orthorhombic lead metasilicate (Pmmn), keeping the PbCO3 lattice by SCAN => hole eff. mass (directional harmonic avg.) 1.077 m_e, median energy of optical transitions 7.572 eV
1T-tantalum diselenide (P-3m1) by DFT-LDA => mean density of states in a window of roughly ±0.2 eV centred on EF 0.546 states/eV per atom, average band velocity magnitude at EF 4.995 10⁵ m/s, VRH shear modulus G 39.69 GPa, Young's modulus (Voigt–Reuss–Hill average) 97.13 GPa, elastic constant C11 167.5 GPa, elastic constant C12 34.12 GPa
monoclinic SBN50 (P2/m), (100) biaxial strain, ε = +1.2% by HSE06 hybrid DFT => calculated electronic band gap 3.97 eV; vs lab value: unstrained Sr0.5Ba0.5Nb2O6 (tetragonal tungsten bronze, P4bm): band gap 3.26 eV (ceramic, spectroscopic ellipsometry)
orthorhombic AgCoIn2Ni2 (Amm2), keeping the Ni2AuAgIn2 lattice by r2SCAN meta-GGA => total magnetic moment per atom 0.42 μB per atom
monoclinic In3Pt7 (C2/m), at 10 GPa by mBEEF => mean density of states in a window of roughly ±0.2 eV centred on EF 0.536 states/eV per atom
wolframite-type NiMoO4 (P2/c), -1% biaxial strain in the (001) plane by r2SCAN meta-GGA => volume per atom 10.4 Å³ per atom
rhombohedral FeO6Pb2Zn (R3), +3% [0001] uniaxial strain by SOGGA => mean density of states in a window of roughly ±0.2 eV centred on EF 0.244 states/eV per atom, electron spin polarization in an energy window around EF -26.87 %, maximum local spin moment 1.931 μB
orthorhombic BeCd3Se2Te2 (Pmm2) by DFT (PBEsol) => volume per atom 27.9 Å³ per atom
trigonal Cs2ScTe4Y (P-3m1) by vdW-DF3-opt2 => calculated electronic band gap 1.09 eV
triclinic AuBr3FFe (P1) by HSE06+D3 => mass density 4.511 g/cc, average nearest-neighbor distance 2.186 Å, a-axis lattice constant 5.366 Å, unit-cell parameter b 6.420 Å, cell parameter along the c axis 6.855 Å, mean first-shell distance at the F site 1.773 Å
trigonal Cl6CuInTi (P312), (0001) biaxial strain, ε = -0.75% by r2SCAN meta-GGA => energy relative to the unstrained structure 0.360 meV/atom, average in-plane stress (σxx + σyy)/2 (tensile > 0) -0.287 GPa
monoclinic Al2Ga3N4Sb (Cm) by r2SCAN meta-GGA => mean density of states in a window of roughly ±0.2 eV centred on EF 0.129 states/eV per atom
Ba4PBiS (I4mm) by HSE06 hybrid DFT => mass density 4.686 g/cc, average nearest-neighbor distance 3.100 Å, a-axis lattice constant 5.741 Å, cell parameter along the c axis 17.66 Å, ⟨d⟩ from the S site to its 5 NNs 2.951 Å
BaBi2Al2O7 (R32), -1% uniaxial strain along [0001] by r2SCAN-L => volume per atom 17.6 Å³ per atom
tetragonal AsLiNa2Se4 (I-4) by WC => electron effective mass 1.01 m_e
hexagonal TeTi2 (P63/mmc) by DFT (PBEsol) => elastic constant C33 226.1 GPa, elastic constant C44 78.03 GPa, isotropic Poisson ratio (VRH) 0.252, longitudinal sound speed in the polycrystalline material 5.409 km s⁻¹, polycrystalline transverse sound velocity 3.115 km s⁻¹, elastic Debye temperature θD 383.1 K
tetragonal CdHgOTe (P-4), (001) biaxial strain, ε = -1.5% by r2SCAN meta-GGA => a-axis lattice constant 5.754 Å, cell parameter along the c axis 11.80 Å, mass density 7.764 g/cc, average nearest-neighbor distance 2.389 Å, d_min(Cd–first shell) 2.202 Å, first-shell Cd bond distance (max.) 2.227 Å
Sr3V2Se7 (I4/mmm), at 4.5 GPa by HSE06 hybrid DFT => total magnetic moment per atom 0.19 μB per atom
monoclinic In2NbO8V (P2) by DFT (PBEsol) => volume per atom 11.5 Å³ per atom
triclinic Cs2H2SSe (P-1), at 1.5 GPa by DFT (PBEsol) => hole eff. mass (directional harmonic avg.) 0.688 m_e, median energy of optical transitions 7.013 eV
hexagonal N2SSbZr4 (P-6m2) by SevenNet-l3i5 (machine-learned potential) (remark: doubtful: it relaxed to a cell whose proportions differ from the given one's by over 8%) => bulk modulus 166 GPa
triclinic copper tungstate, +3% axial strain along [001] at fixed cross-section by r2SCAN meta-GGA => average nearest-neighbor distance 1.860 Å, d_min(Cu–first shell) 1.916 Å, first-shell Cu bond distance (max.) 2.045 Å
tetragonal Ga4PbSr2Zn3 (P-4m2) by r2SCAN meta-GGA => volume per atom 21.9 Å³ per atom
C15 Al2Pu by MACE-MPA-0 (machine-learned potential) (remark: not the ground state) => volume per atom 20.0 Å³ per atom